At the r²SCAN level, La2Pd4Al3 (Cmce) shows a free-carrier plasma frequency of 2.39 eV, an rms band velocity at the Fermi level of 2.51 ×10⁵ m/s, a ρλ of 24.2 ×10⁻¹⁶ Ω m², a plasma frequency along the direction where it is lowest of 2.20 eV, a plasma frequency along the direction where it is highest of 2.56 eV and a ρ$_{0λ}$ along the best axis of 21.4 ×10⁻¹⁶ Ω m².

According to r2SCAN+U+rVV10, Mn$_{2}$SnCl$_{6}$ (P$\bar{3}$1m) has a magnitude of the Mn spin magnetic moment with spin-orbit coupling of 4.49 μB.

At the r2SCAN+rVV10 level, CeTe$_{2}$ (P4/nmm) shows a largest spin magnetic moment in an atom-centered sphere of 1.03 μB. Experimentally, it has an ordered moment of 0.98 μB (for Ce, neutron powder diffraction).

According to r²SCAN, ScMg$_{3}$Pt$_{12}$ (P4/mmm) has an Im ε$_{inter}$ at ħω = 0.5 eV of 44, an Im ε$_{inter}$ at ħω = 0.75 eV of 36, an Im ε$_{inter}$ at ħω = 1 eV of 35, an Im ε$_{inter}$ at ħω = 1.25 eV of 31, an Im ε$_{inter}$ at ħω = 1.5 eV of 28 and an Im ε$_{inter}$ at ħω = 2 eV of 24.